DFT results

SnSSe, 2D sheet, ε_biax = +2% in plane by HSE -> calculated smallest direct gap 2.192 eV
BaAl2ZrO6 in P4/mmm, at 5 GPa by GGA-PBEsol -> calculated band gap 1.69 eV
CsPb2I5 in I4/mcm by PBEsol+D3 -> calculated smallest direct gap 1.856 eV
MoZr4N5 in C2/m, monoclinic, lattice fixed to that of HfZr4N5 by vdW-DF-cx -> density of states within about 0.2 eV of the Fermi level 0.460 states/eV per atom
Fe2PtNi in Cmmm, orthorhombic, ε = -3% along [001], all other strain components zero by DFT-LDA -> calculated band gap 0.00 eV
CuAl2SiO6 in P-3m1, trigonal by PBE+D3(BJ) -> formation energy -2.16 eV per atom
BaSrSi4 in P-3m1 by GGA-PBE -> bulk modulus 53 GPa
NiInF5 in Cmcm, orthorhombic by PBE+U -> largest spin moment on one atom 1.860 μB
L10 PdMn in P4/mmm, tetragonal by SevenNet-0 (machine-learned potential) (remark: not the ground state) -> volume 15.3 Å³ per atom; vs expt.: volume 14.84 Å³/atom (diffraction)
CaYAl8 in Cmmm, -1.2% uniaxial strain along [010] by GGA-PBE -> longest distance from Y to its first shell of neighbours 3.536 Å, mean transverse strain 0.577 %
SrIn2 in P6_3/mmc, hexagonal, +2% uniaxial deformation along [1-100] by GGA-PBE -> density of states within about 0.2 eV of the Fermi level 0.184 states/eV per atom, energy relative to the unstrained cell 2.122 meV/atom, uniaxial stress, positive in tension 1.079 GPa
GeSSe, 2D sheet, ε_biax = -0.8% in plane by GGA-PBE -> energy relative to the unstrained cell 1.533 meV/atom, mean in-plane stress, positive in tension -0.850 N/m